ScVO4 in Cmcm, no. 63
functional: MS0
computed lowest direct band-gap energy E_dir: 3.459 eV
expt.: ScVO4 (I41/amd): optical gap 3.49 eV (77 K, lowest band of the luminescence excitation spectrum)

Na2Li2TiO4 in C2/m, on the lattice of Na2Li2HfO4
functional: DFT-HSE06
computed lowest direct band-gap energy E_dir: 4.262 eV

Cs2Al2P2S in C2/m, no. 12, ε_biax = +2% in the (001) plane
functional: HSE12s+SOC
computed lowest direct band-gap energy E_dir: 2.730 eV
strain energy: 5.493 meV per atom
average of the two in-plane principal stresses (tension taken as positive): 1.524 GPa

B2PAs in P-4m2, -3.6% uniaxial strain along [100]
functional: GLLB-SC
computed lowest direct band-gap energy E_dir: 1.262 eV

In2Al2P3Sb in R3m, no. 160, ε_biax = +2% in the (11-20) plane
functional: r²SCAN+SOC
computed lowest direct band-gap energy E_dir: 0.419 eV

TiAuAl in F-43m, no. 216, in the unit cell of HfAuAl
functional: evGW0@r²SCAN
computed lowest direct band-gap energy E_dir: 1.387 eV

LaCuHfS4 in Imma, no. 74
functional: DFT-PBEsol
remark: doubtful: the gap is so narrow that the bands may be crossed or inverted
computed lowest direct band-gap energy E_dir: 0.117 eV

trigonal silver fulminate (AgNCO) in R-3, at 4 GPa
functional: DFT-HSE06
computed lowest direct band-gap energy E_dir: 4.390 eV